| Compound | Symmetry | expt. | Method | Remark | net magnetization [μ_B/atom] |
|---|---|---|---|---|---|
| FePd | I41/amd | Fe0.5Pd0.5 (alloy, Fm-3m): saturation moment per atom 1.586 μB | DFT (r2SCAN) | - | 1.76 |
| tetragonal MgSi$_{3}$P$_{2}$ | I$\bar{4}$m2 | - | DFT (r2SCAN) | - | 0.00 |
| ScOBr | I4/m | - | r2SCAN+rVV10 | - | 0.00 |
| orthorhombic BaWO$_{3}$F$_{2}$ | Pbcm | - | DFT (r2SCAN) | - | 0.00 |
| orthorhombic TiSn$_{7}$O$_{16}$ | Immm | - | DFT (r2SCAN) | - | 0.00 |
| MgIn3N4 | P-43m | - | r2SCAN+rVV10 | - | 0.00 |
| triclinic BaSr$_{3}$SnS$_{5}$ | P1 | - | r2SCAN+rVV10 | - | 0.00 |
| hexagonal YGa$_{2}$ | P6/mmm | - | DFT (r2SCAN) | - | 0.00 |
| Bi2CdSe2S2 | R-3m | - | r2SCAN+D4 | - | 0.00 |
| In2Ti2O7 | Fd-3m | - | r2SCANh | - | 0.00 |
| CsGaSb2 | Pna21 | - | r2SCAN+rVV10 | - | 0.00 |
| rhombohedral MgIn$_{6}$Te$_{7}$ | R$\bar{3}$ | - | DFT (r2SCAN) | - | 0.00 |
| Sr2PbZr3O9 | Pnma | - | DFT (r2SCAN) | - | 0.00 |
| InF3 | R-3c | - | DFT (r2SCAN) | - | 0.00 |
| cubic Zn$_{4}$B$_{6}$O$_{12}$Se | I$\bar{4}$3m | - | hybrid DFT (HSE06) | - | 0.00 |
| rhombohedral RhTe$_{2}$ | R$\bar{3}$m | - | vdW-DF-cx | - | 0.00 |
| In3TaS2 | R3m | - | r2SCAN+rVV10 | - | 0.00 |
| cubic FeCo$_{2}$Be | Fm$\bar{3}$m | - | DFT (r2SCAN) | - | 1.27 |
| tetragonal TaCuSi | I4/mmm | - | DFT (r2SCAN) | - | 0.00 |
| BaGe2Te5 | I-42m | - | r2SCAN+rVV10 | - | 0.00 |
| monoclinic Cs$_{4}$Cd$_{3}$Te$_{7}$ | Cm | - | r2SCAN+rVV10 | - | 0.00 |
| hexagonal In$_{2}$S$_{3}$ | P6$_{3}$mc | - | r2SCAN+rVV10 | - | 0.00 |
| NdYO3 | Pnma | - | DFT (r2SCAN) | 4f moments left out | 0.00 |
| monoclinic GeSi$_{2}$As$_{3}$ | Cm | - | r2SCAN+rVV10 | - | 0.00 |